Computed values

Ti2Nb3Ta2 [R-3m] was studied in DFT-PBEsol, where its DOS within ~0.2 eV of E_F equals 1.694 states/eV per atom.
In3Cu2Y3 [P-62m] was studied in SevenNet-l3i5 (machine-learned potential), where its formation energy per atom equals -0.44 eV atom⁻¹.
TaRbI6 [C2/m] was studied in r²SCAN+D3(BJ), where its formation energy per atom equals -1.09 eV atom⁻¹.
half-Heusler NiYSb (-0.8% equibiaxial strain in (001)) was studied in DFT (LDA) (remark: doubtful: the gap is so narrow that the bands may be inverted), where its electron effective mass m* equals 0.74 mₑ.
Within r²SCAN+D3(BJ)-ATM, C12H4F4Cl2O2 [P-1] is found to have a formation energy per atom of -0.47 eV atom⁻¹.
Within SevenNet-l3i5 (machine-learned potential), AlCoCl6 [C2/c] (remark: doubtful: it includes the strain energy of another functional's geometry) is found to have a formation energy per atom of -1.00 eV atom⁻¹.
Sn3Co8Cr4Si [R-3m] was studied in DFT-PBEsol, where its volume equals 12.4 A^3/atom.
Within MACE-MPA-0 (machine-learned potential), Rh4Cr [I4/m] (-2% equibiaxial strain in (001)) is found to have a volume of 13.5 A^3/atom.
GaIn2As3 [P-4m2] was studied in DFT-PBEsol, where its volume equals 26.3 A^3/atom.
Within vdW-DF-cx, Ga5Mn2Hf [I4/mmm] (treated as non-magnetic) is found to have a DOS within ~0.4 eV of E_F of 1.102 states/eV per atom.
Within DFT-r2SCAN, Ni2Si3Ge [Pn-3m] is found to have a formation energy per atom of -0.26 eV atom⁻¹.
C8O4Te2 [Pnnm] (+3% biaxial strain in the (001) plane, other dimensions held) was studied in DSH, where its calculated direct band gap equals 2.967 eV.
Within DFT-PBEsol, Mn4V2GeSi [P4/mmm] is found to have a lattice parameter a of 4.064 Å, a length of lattice vector c of 5.484 Å, a ρ of 7.742 g/cm3 and an average nearest-neighbor distance of 2.449 Å.
Mg3PN3 [P6_3/mmc] (pressure: 6 GPa) was studied in SCAN, where its volume equals 12.2 A^3/atom.
Within vdW-DF3-opt2, Mg2Au5P2 [P4/mmm] (on the lattice of Mg2Pd5P2) is found to have a DOS within ~0.2 eV of E_F of 0.227 states/eV per atom.
Mo5Ti [Cmmm] was studied in DFT (LDA), where its DOS within ~0.2 eV of E_F equals 0.488 states/eV per atom.
RuFeZrSr3O9 [P3m1] was studied in mBEEF, where its DOS within ~0.4 eV of E_F equals 0.191 states/eV per atom, its electron spin polarization in an energy window around E_F equals -96.92 % and its largest local magnetic moment (spin contribution) equals 1.666 μB.
Ir2Co8NiRu [C2] was studied in DFT-PBEsol, where its average Ru-site bond length (12 nearest neighbors) equals 2.533 Å.
ZrSrO3 [Cmcm] was studied in DFT-r2SCAN (remark: doubtful), where its directionally averaged hole effective mass (harmonic mean) equals 1.821 mₑ.
Ag3C [P6322] was studied in DFT (LDA), where its calculated E_g equals 0.00 eV.
Y3ZnGa2 [I4/mmm] (+3% biaxial strain in the (001) plane) was studied in DFT-PBEsol, where its volume equals 22.5 A^3/atom.
In2TiF6 [C2/m] was studied in PET-OMat-S (machine-learned potential), where its volume equals 19.2 A^3/atom.
PbTlI3 [Cmcm] (+2.4% equibiaxial strain in (001)) was studied in LAK, where its directionally averaged hole effective mass (harmonic mean) equals 0.808 mₑ.
BaSrH2Br4 [P1] (P1 order with 58% unlike pairs) was studied in DFT (LDA) (remark: doubtful: it includes the strain energy of another functional's geometry), where its formation energy per atom equals -1.99 eV atom⁻¹.
Within EAM (force field), TiAu4 [I4/m] (+1% uniaxial strain along [100]) is found to have a volume of 17.4 A^3/atom.
Within MACE-MPA-0 (machine-learned potential), Sr2Sc2O5 [C2/m] is found to have a lowest optical phonon frequency at Γ (imaginary shown as negative) of 103.3 cm^-1.
Within BLYP, PbLi2F6 [P-31m] (remark: without LO-TO splitting) is found to have a highest-frequency Γ mode without LO–TO splitting of 436 cm^-1.
Within DFT-r2SCAN, Al3CoY3Si2 [P-62m] is found to have a calculated E_g of 0.00 eV.
Within DFT-HSE06, Li2GeS3 [Imm2] is found to have a calculated E_g of 2.36 eV.
Within DFT-HSE06, ZnMg2CdS4 [P3m1] (ordering with P3m1 symmetry, 40% of pairs unlike) is found to have a calculated E_g of 3.08 eV.
Within DFT-r2SCAN, GaZr4Si [I422] is found to have a lattice parameter a of 6.662 Å, a length of lattice vector c of 5.375 Å, a ρ of 6.441 g/cm3, an average nearest-neighbor distance of 2.799 Å, a min. Si–1NN distance of 2.687 Å and a d_max from Si to its first coordination shell of 2.854 Å.
In the lab, unstrained CuGeO3 (Pmma) shows a volume of 11.95 Å³/atom (diffraction). Within PET-OMAD-S (machine-learned potential), CuGeO3 [P2_1/c] (+1.5% equibiaxial strain in (001)) is found to have a volume of 10.4 A^3/atom.